Task: estimate the GGA-PBEsol result for Sb2MnFeO6 [No. 146] (under uniaxial strain of +3% in the [0001] direction, other dimensions fixed).
Answer: DOS within ~0.2 eV of E_F 0.318 states/eV per atom, DOS spin polarization near E_F -100 %, highest spin magnetic moment among all atomic sites 3.655 Bohr magnetons, strain energy E_s 2.341 meV atom⁻¹ and σ_uniaxial (tensile > 0) 2.484 GPa

Task: estimate the GGA-PBE result for Co3NiSiSn [P3m1].
Answer: DOS within ~0.2 eV of E_F 0.995 states/eV per atom, DOS spin polarization near E_F -33.60 % and highest spin magnetic moment among all atomic sites 0.685 Bohr magnetons

Task: estimate the Stillinger-Weber (force field) result for ordered CdTe0.25S0.75 [No. 215] (under uniaxial strain of +2.4% in the [111] direction, other dimensions fixed) (remark: without LO-TO splitting).
Answer: highest-frequency Γ mode without LO–TO splitting 359 cm-1

Task: estimate the GGA-PBEsol result for InScO3 [No. 12] (P = 10 GPa) (remark: without LO-TO splitting).
Answer: highest-frequency Γ mode without LO–TO splitting 704 cm-1

Task: estimate the PBE+D3(BJ) result for ordered WSe0.5Te1.5 [No. 156] (ordered P3m1 structure with 20% unlike-atom pairs).
Answer: calculated energy gap 0.6 eV

Q: What does PET-OMAD-S (machine-learned potential) give for ordered HgTe0.75Se0.25 [No. 215] (under uniaxial strain of -0.8% in the [110] direction)?
A: The strain energy E_s is 0.154 meV atom⁻¹ and the σ_uniaxial (tensile > 0) is -0.212 GPa.

Task: estimate the GGA-PBE result for ordered YSc0.5In0.5N2 [No. 119] ((001)-plane biaxial strain: +4.5%, cell clamped out of plane).
Answer: lowest zone-center optical phonon frequency (negative if imaginary) -173.0 cm-1

Q: What does optB88-vdW give for infinite-layer SrFeO2 [P4/mmm] (no spin)?
A: The DOS within ~0.4 eV of E_F is 1.118 states/eV per atom and the energy difference E − E(FM start) is 740.8 meV per Fe atom.

Q: What does rSCAN give for zinc-blende GaBi?
A: The V/N is 32 Å³/atom.

Q: What does PET-OMat-S (machine-learned potential) give for LiPd2Sn [No. 225]?
A: The formation energy from the elements is -0.7 eV/atom.

Q: What does GLLB-SC give for CO2 [No. 15]?
A: The electron effective mass m* is 1.11 m_e.

Task: estimate the GGA-PBE result for cubic RbMgF3.
Answer: density ρ 3.933 g/cm^3, average nearest-neighbor distance ⟨d_NN⟩ 2.236 angstrom, unit-cell parameter a 4.129 angstrom and average Rb-site bond length (12 nearest neighbors) 2.920 angstrom

Task: estimate the SevenNet-l3i5 (machine-learned potential) result for Co2WReO8 [P2].
Answer: lowest zone-center optical phonon frequency (negative if imaginary) 36.11 cm-1

Task: estimate the MACE-MPA-0 (machine-learned potential) result for Mg3GeZn2O6 [No. 156] (remark: without LO-TO splitting).
Answer: highest-frequency Γ mode without LO–TO splitting 560 cm-1

Task: estimate the MACE-MPA-0 (machine-learned potential) result for HfTiO4 [Pc].
Answer: V/N 11 Å³/atom

Task: estimate the GGA-PBEsol result for RbSr2AsI2 [No. 187].
Answer: formation energy from the elements -1.5 eV/atom

Task: estimate the r²SCAN result for In4PO4I [C2/m] (+2% uniaxial strain along [100]).
Answer: strain energy E_s 1.409 meV atom⁻¹ and σ_uniaxial (tensile > 0) 1.243 GPa

Task: estimate the GFN1-xTB (tight binding) result for InN [No. 216] ((111) biaxial strain, ε = +1%).
Answer: strain energy E_s 1.438 meV atom⁻¹ and mean in-plane stress (negative in compression) 1.295 GPa

Task: estimate the PBE+D3(BJ) result for Mg2Pb [No. 225].
Answer: V/N 26 Å³/atom
In the lab, Mg2Pb (Fm-3m) shows a volume of 26.38 Å³/atom (293 K, diffraction).

Task: estimate the LDA result for Li3Pt [No. 225].
Answer: lowest zone-center optical phonon frequency (negative if imaginary) 223.7 cm-1

Task: estimate the HSE06@PBE result for Na3InF6 [No. 225].
Answer: calculated energy gap 6.9 eV

Q: What does GGA-PBE give for hcp Cu ((11-20) biaxial strain, ε = +1.2%) (remark: doubtful)?
A: The strain energy E_s is 2.610 meV atom⁻¹.

Q: What does GGA-PBEsol give for LuGaPAs [No. 25] ((010) biaxial strain, ε = -1.6%)?
A: The longest Lu bond length in the first coordination shell is 2.674 angstrom and the ε_zz (z normal to the (010) plane) is 1.557 %.

Task: estimate the SevenNet-0 (machine-learned potential) result for BaHfNi4Al6 [No. 191] ((0001) biaxial strain, ε = -1.2%).
Answer: V/N 16 Å³/atom

Task: estimate the HSE06 result for GeTiO3 [No. 99].
Answer: calculated energy gap 2.7 eV

Task: estimate the GGA-PBE result for rock-salt NbC [Fm-3m].
Answer: DOS within ~0.2 eV of E_F 0.361 states/eV per atom and average band velocity magnitude at E_F 8.208 10⁵ m/s

Q: What does GFN1-xTB (tight binding) give for 2H-NbS2 [No. 194] (P = 6 GPa)?
A: The V/N is 15 Å³/atom.

Task: estimate the LDA result for ordered In0.5Ga0.5P0.5Sb0.5 [No. 156] ((0001) biaxial strain, ε = +1.2%) (remark: without LO-TO splitting).
Answer: highest-frequency Γ mode without LO–TO splitting 333 cm-1

Q: What does r²SCAN give for Ba2CuWO6 [No. 139]?
A: The density ρ is 7.577 g/cm^3, the average nearest-neighbor distance ⟨d_NN⟩ is 2.108 angstrom, the unit-cell parameter a is 5.552 angstrom, the cell length c is 8.787 angstrom and the average Cu-site bond length (6 nearest neighbors) is 2.151 angstrom.

Task: estimate the GFN1-xTB (tight binding) result for ordered AlP0.25As0.5Sb0.25 [No. 38].
Answer: V/N 22 Å³/atom

Task: estimate the SevenNet-0 (machine-learned potential) result for NbZr2O6 [No. 71] (remark: without LO-TO splitting).
Answer: highest-frequency Γ mode without LO–TO splitting 535 cm-1

Q: What does LDA give for ordered Sc0.875In0.125N [No. 12] (under uniaxial strain of +2.25% in the [010] direction)?
A: The electron effective mass m* is 0.28 m_e.